Benchmark for NpRu2Si2 (I4/mmm)

### Lattice constant a
| source | value | notes |
|---|---|---|
| PBEsol | 4.108 Å | calculated |
| expt. | 4.136 Å | diffraction |

### Volume
| source | value | notes |
|---|---|---|
| PET-OMat-S (machine-learned potential) | 16.69 Å³/atom | calculated |
| HSE06 | 16.7 Å³/atom | calculated |
| r²SCAN | 16.77 Å³/atom | calculated |
| rMS-RPBEl | 16.26 Å³/atom | calculated |
| MACE-MPA-0 (machine-learned potential) | 16.81 Å³/atom | calculated |
| PBEsol | 16.09 Å³/atom | calculated |
| PBE | 16.7 Å³/atom | calculated |
| SevenNet-0 (machine-learned potential) | 16.7 Å³/atom | calculated |
| LDA | 15.75 Å³/atom | calculated |
| expt. | 16.33 Å³/atom | diffraction |

### Lattice constant c
| source | value | notes |
|---|---|---|
| PBEsol | 9.536 Å | calculated |
| expt. | 9.545 Å | diffraction |